Simulation summary

compound  space group  case  method  remark  result  lab value
RbYS2  R-3m  interstitial S, in the growth that favours it most  r2SCAN+rVV10 with HSE06 band edges  -  defect formation enthalpy with the Fermi energy at midgap 1.55 eV  -
YSnOSe₂  No. 129  -  r2SCAN+rVV10  -  exfoliation energy 24.0 meV Å⁻²; energy per atom required to isolate a layer from the bulk 36 meV/atom; N(EF) of the monolayer 0.11 per eV per atom; work function of the layer 5.11 eV; vertical distance between the top and bottom atoms of a layer 11.92 Å  -
Ti6In2O  C2/m  (001) surface, ending in half a plane of O over Ti3In  r2SCAN  -  isotropic part of the surface stress tensor (positive for tension) 0.6 N/m  -
eta2-CuAl  -  Pd as a dilute alloying solute  r2SCAN  it replaces Cu; with a chemical potential of -0.32 eV for the replaced atom  enthalpy of dissolution of the solute from its elemental form -1.58 eV  -
La₂PdZn₃  No. 25  neutral zinc vacancy defect (Vac(Zn)), Wyckoff position 1d at (0.5, 0.5, 0.15), in the Zn-rich limit  r2SCAN  -  energy of formation 1.0 eV  -
3R-MoTe2  R3m  interstitial Te, in the growth that favours it most  r2SCAN+rVV10 with HSE06 band edges  further charges may be stable  E_form at the VBM (q = +2) 3.42 eV; E_form at the VBM (q = +1) 3.60 eV; E_form at the VBM (q = 0) 3.77 eV; E_form at the VBM (q = -1) 4.86 eV; E_form at the VBM (q = -2) 6.52 eV  -
LaSbO4  P21/c  interstitial Sb  r2SCAN with HSE06 band edges  further charges may be stable  zero-phonon line for electron capture in charge state +5 2.74 eV; structural relaxation energy after a defect of charge +5 captures an electron 1.19 eV; avg. phonon energy (e⁻ capture at q = +5) 45 meV; HR factor S, lower limit (e⁻ capture, charge state +5) 26.5; classical ΔEb for nonradiative electron capture at charge +5 0.51 eV; emission peak energy for radiative electron capture in charge state +5 1.55 eV  -
chalcopyrite zinc germanium diarsenide  -  arsenic antisite on the germanium site (As(Ge)), Δμ at the growth limit of lowest defect ΔHf  r2SCAN with HSE06 band edges  -  defect formation enthalpy with the Fermi energy at midgap 0.79 eV  -
CuAu-type InGaAs₂  -  carbon–silicon complex (C(As)–Si(Ga)), alloy in an ordered configuration  HSE06  C_As–Si_Ga(0) can rearrange into a lower defect  pairing energy for Fermi level at the valence band maximum (positive if bound) 0.51 eV; pairing energy for Fermi level in the middle of the gap (positive if bound) 0.51 eV; pairing energy for Fermi level at the conduction band minimum (positive if bound) 0.51 eV; pairing energy for neutral pair from neutral constituents (positive if bound) 1.14 eV  -
Ba₂SrO₃(103)  No. 71  top layer O, then Ba₂SrO, from the bulk band edges  r2SCAN  -  EA 0.8 eV  -
ZrTa₂N(101)  No. 129  top layer Zr, then Ta  r2SCAN  -  work function 3.8 eV  -
MoGe2  Pnma  neutral Mo vacancy, Mo-rich  r2SCAN  -  E_f (unrelaxed) 3.11 eV; change in total magnetic moment 0.0 Bohr magnetons  -
Ca₃Ga₂Si₃O₁₂ garnet(110)  -  top layer a half-occupied layer of O, then 2 O, from the bulk band edges  HSE06  -  IP 8.2 eV  -
2H-silver cobaltite  -  fluorine-for-oxygen substitution (F(O))  r2SCAN with HSE06 band edges  further charges may be stable  number of unpaired electrons (q = +1) 0.00; number of unpaired electrons (q = 0) 1  -
BaTe3  P-421m  Ba vacancy, in the growth that favours it most  r2SCAN+rVV10 with HSE06 band edges  -  defect formation enthalpy with the Fermi energy at midgap 0.87 eV  -
ZnInAlO4  Cmcm  Al and Zn on each other's sites, charge: 0  r2SCAN  -  formation energy of a pair of neighbouring anti-site defects 0.79 eV  -
CuAlTeS  Cc  Si on Al's site  r2SCAN with HSE06 band edges  -  ZPL for capture of a valence-band hole (initial charge state 0) 1.56 eV; relaxation energy E_rel (hole capture, initial charge 0) 0.50 eV; mean phonon energy of the q → q + 1 hole-capture transition with q = 0 26 meV; Huang–Rhys factor S (lower bound, hole capture, q = 0) 19.2; classical NMP hole-capture barrier (initial charge state 0) 0.56 eV; PL peak position for radiative hole capture by the 0 charge state 1.06 eV  -
InGa₃N₄  No. 156  nitrogen vacancy defect (Vac(N)), Wyckoff position 1b (1/3, 2/3, 0.92), in equilibrium with the host's decomposition products  r2SCAN with HSE06 band edges  further charges may be stable  E_form at the VBM (q = +2) -0.35 eV; E_form at the VBM (q = +1) -1.11 eV; E_form at the VBM (q = 0) 0.73 eV  -
zircon-type YAsO4  I41/amd  self-trapped hole  r2SCAN  -  stabilisation energy of the self-trapped state 0.55 eV; trap level above the valence band edge 1.75 eV; lattice deformation energy 1.20 eV; migration barrier 0.05 eV  -
KBePO₄ (potassium beryllium phosphate)  No. 33  oxygen vacancy defect (Vac(O)), site at 0.01 0.59 0.01, multiplicity 4, Wyckoff letter a  r2SCAN with HSE06 band edges  further charges may be stable; From another starting structure this defect rearranged the whole cell, so a lower form exists, its energies are upper limits, and its levels may be wrong  number of unpaired electrons (q = +2) 0.00; number of unpaired electrons (q = +1) 1; number of unpaired electrons (q = 0) 0.00  -
β-Ga2O3  C2/m  F on O's site next to interstitial O  HSE06  the host may rearrange around F_O–O_i(+1)  pairing energy for (F(O)-Oᵢ)⁺ formed from F(O)⁺ + Oᵢ⁰ (positive if bound) 0.19 eV  -
rutile TiO2  P42/mnm  (100) surface, ending in O over Ti, from the bulk band edges  r2SCAN  -  IP 7.8 eV  TiO2 (P42/mnm): ionisation energy = 8.2 eV ((110) face)
monoclinic HfO2  P21/c  Al on Hf's site next to Al on Hf's site  HSE06  the host may rearrange around Al_Hf–Al_Hf(+2); a lower state of Al_Hf–Al_Hf(+2) may be missing; the host may rearrange around Al_Hf(+1)  pairing energy for (Al(Hf)-Al(Hf))²⁺ formed from Al(Hf)⁺ + Al(Hf)⁺ (positive if bound) 2.14 eV  -
stannite CuZn₂InS₄  -  aluminum-for-zinc substitution (Al(Zn)), Δμ at the growth limit of lowest defect ΔHf  r2SCAN with HSE06 band edges  -  defect formation enthalpy with the Fermi energy at midgap 0.15 eV  -